DFT results

According to LDA, trigonal Mo₄S₃Se₅ [P3m1] (P3m1 order with 10% unlike pairs) has a calculated band-gap energy of 0.54 eV.
As measured, SrMnO3 (4H hexagonal perovskite, P63/mmc) has a band gap of 2.5 eV (film, UV-Vis transmission). At the HSE06 level, cubic perovskite SrMnO₃ (at 4.5 GPa) shows a calculated band-gap energy of 0.63 eV.
In the lab, unstrained HfO2 (phase not stated) shows a band gap of 5.9 eV. At the HSE06 level, tetragonal HfO₂ [P4₂/mnm] (on the lattice of WO2) shows a calculated band-gap energy of 3.68 eV.
In experiments on unstrained ZnV2O6 (C2/m), the band gap is 2.09 eV (powder, diffuse reflectance). At the LDA level, monoclinic ZnV₂O₆ [C2] (+2.4% biaxial strain in the (001) plane) (remark: doubtful: this method may have relaxed the cell to another structure than the given one) shows a calculated band-gap energy of 2.32 eV.
At the PBEsol level, a nanosheet of WSeTe (+2.4% biaxial strain in its plane) shows a calculated band-gap energy of 1.22 eV.
According to PBEsol, orthorhombic Na₃AlGeSe [Ima2] has a calculated band-gap energy of 0.38 eV.
When unstrained MoN (hexagonal, ordered, P63mc) is measured, the band gap is 0 eV (a metal, no gap). According to LDA, NiAs-type MoN (+2.4% uniaxial strain along [0001], other dimensions held) has a calculated band-gap energy of 0.00 eV.
According to PBE, MnP-type NiGe (+1.6% biaxial strain in the (010) plane) has a calculated band-gap energy of 0.00 eV.